formula	symmetry	measured	method	volume [Å³ per atom]
monoclinic KH2N	P21/m	volume 13.86 Å³/atom (diffraction)	DFT-r2SCAN	13.1
Mg1 Te2 Zn1	P3m1	-	DFT-r2SCAN	31.1
Mg1 O2 Zn1	R3m	-	rigid-ion Morse (force field)	11.9
Ge1 O4 Si1	C2221	-	DFT-PBE	15.3